First-principles data

Task: estimate the rev-vdW-DF2 result for WSeTe [P$\bar{6}$m2, no. 187] (+0.5% biaxial strain parallel to (0001)) (remark: without LO-TO splitting).
Answer: highest zone-center phonon 285 cm-1

Task: estimate the PBE+D3(BJ) result for NbWS$_4$ [P$\bar{6}$m2, no. 187] (-1% biaxial strain parallel to (0001)) (remark: without LO-TO splitting).
Answer: highest zone-center phonon 426 cm-1

Task: estimate the EAM (force field) result for purple plague (AuAl$_2$) [Fm$\bar{3}$m, no. 225] (+1.5% uniaxial deformation along [001], cell otherwise fixed) (remark: without LO-TO splitting).
Answer: highest zone-center phonon 188 cm-1

Task: estimate the PET-OMat-S (machine-learned potential) result for Co2Ag [P-3m1] (remark: without LO-TO splitting).
Answer: highest zone-center phonon 277 cm-1

Task: estimate the PET-OMat-S (machine-learned potential) result for Ni$_2$In$_3$ [P$\bar{3}$m1, no. 164] (+2% equibiaxial strain in (0001), other strain components zero) (remark: without LO-TO splitting).
Answer: highest zone-center phonon 205 cm-1

Task: estimate the r²SCAN result for Ge$_2$Si [I$\bar{4}$m2, no. 119] (remark: without LO-TO splitting).
Answer: highest zone-center phonon 408 cm-1

Q: What does PBEsol give for Ga$_2$AlAs$_3$ [Imm2, no. 44] (+1.6% strain applied along the [010] axis) (remark: without LO-TO splitting)?
A: The highest zone-center phonon is 350 cm-1.

Task: estimate the r²SCAN result for beta-PbO$_2$ (remark: without LO-TO splitting).
Answer: highest zone-center phonon 637 cm-1
Experiment gives PbO2 (P42/mnm) a highest zone-centre phonon of 653 cm⁻¹ (Raman).

Task: estimate the MACE-MPA-0 (machine-learned potential) result for TiNbN$_2$ [P3m1, no. 156] (remark: without LO-TO splitting).
Answer: highest zone-center phonon 573 cm-1

Task: estimate the PBE+D3 result for rhombohedral Sb [R-3m] (+2.4% biaxial strain in the (0001) plane, other dimensions held) (remark: without LO-TO splitting).
Answer: highest zone-center phonon 141 cm-1
As measured, Sb (R-3m) has a highest zone-centre phonon of 150 cm⁻¹ (at room temperature, by Raman spectroscopy, on crystalline antimony of 99.999% purity).

Task: estimate the SevenNet-l3i5 (machine-learned potential) result for HfNbCr2Al2C2 [P3m1] (remark: without LO-TO splitting).
Answer: highest zone-center phonon 654 cm-1

Task: estimate the SevenNet-0 (machine-learned potential) result for PtCoNi$_2$Si$_8$ [Cm, no. 8] (remark: without LO-TO splitting).
Answer: highest zone-center phonon 357 cm-1

Q: What does PBE give for YHg [Pm-3m] (remark: without LO-TO splitting)?
A: The highest zone-center phonon is 94 cm-1.

Task: estimate the PBE+D3 result for CdHgBr$_4$ [P$\bar{4}$m2, no. 115] (remark: without LO-TO splitting).
Answer: highest zone-center phonon 195 cm-1

Q: What does AM05 give for rock-salt InTe (P = 4 GPa) (remark: without LO-TO splitting)?
A: The highest zone-center phonon is 110 cm-1.

Q: What does PBE give for MnPtGa [F-43m] (remark: not the ground state; without LO-TO splitting)?
A: The highest zone-center phonon is 191 cm-1.

Q: What does Stillinger-Weber (force field) give for Hg4SSeTe2 [P3m1] (remark: without LO-TO splitting)?
A: The highest zone-center phonon is 323 cm-1.

Q: What does PBEsol give for LiBaP [P$\bar{6}$m2, no. 187] (remark: without LO-TO splitting)?
A: The highest zone-center phonon is 381 cm-1.

Q: What does PET-OMAD-S (machine-learned potential) give for antiperovskite Ca$_3$PbO (P = 1 GPa) (remark: without LO-TO splitting)?
A: The highest zone-center phonon is 290 cm-1.

Q: What does PBE give for SnGeSi$_4$ [P3m1, no. 156] (remark: without LO-TO splitting)?
A: The highest zone-center phonon is 466 cm-1.

Task: estimate the PET-MAD-S 1.6+D3(BJ) (machine-learned potential) result for a 2D slab of BiInBr$_6$ (isotropic in-plane strain of +4.8%) (remark: without LO-TO splitting).
Answer: highest zone-center phonon 189 cm-1

Task: estimate the PET-OMat-S (machine-learned potential) result for TaTiSi$_2$ [Cmmm, no. 65] (-1% biaxial strain parallel to (001)) (remark: without LO-TO splitting).
Answer: highest zone-center phonon 378 cm-1

Task: estimate the MACE-MPA-0 (machine-learned potential) result for InGa2AlO6 [Cm] (remark: without LO-TO splitting).
Answer: highest zone-center phonon 740 cm-1

Task: estimate the PBEsol result for YGaN$_2$ [P3m1, no. 156] (-2.4% biaxial strain parallel to (0001)) (remark: without LO-TO splitting).
Answer: highest zone-center phonon 651 cm-1

Task: estimate the SevenNet-0 (machine-learned potential) result for Sr2ZrTiO6 [P4/mmm] (remark: without LO-TO splitting).
Answer: highest zone-center phonon 745 cm-1

Task: estimate the revTPSS result for L10 PtPd [P4/mmm, no. 123] (-1.5% biaxial strain parallel to (001)) (remark: without LO-TO splitting).
Answer: highest zone-center phonon 220 cm-1

Q: What does LDA give for BN [P$\bar{6}$m2, no. 187] (remark: without LO-TO splitting)?
A: The highest zone-center phonon is 1397 cm-1.
In experiments on BN (hexagonal, AA' stacking, P63/mmc), the highest zone-centre phonon is 1367 cm⁻¹ (infrared spectroscopy).

Task: estimate the PBEsol result for LaOI [P4/nmm] (remark: without LO-TO splitting).
Answer: highest zone-center phonon 457 cm-1

Task: estimate the PBEsol result for CdAg [Pm$\bar{3}$m, no. 221] (lattice fixed to that of MgAg) (remark: without LO-TO splitting).
Answer: highest zone-center phonon 146 cm-1

Q: What does LDA give for hexagonal-diamond Ge [P63/mmc] (-1.2% biaxial strain in the (0001) plane) (remark: without LO-TO splitting)?
A: The highest zone-center phonon is 303 cm-1.
Experimentally, unstrained Ge (4-layer polytype, P63/mmc) has a highest zone-centre phonon of 299 cm⁻¹ (powder, Raman).

Q: What does LDA give for Sn2SSe [Pmn21] (at 2 GPa) (remark: without LO-TO splitting)?
A: The highest zone-center phonon is 252 cm-1.

Q: What does LDA give for Co$_4$GeSi$_3$ [R3, no. 146] (P = 4 GPa) (remark: without LO-TO splitting)?
A: The highest zone-center phonon is 445 cm-1.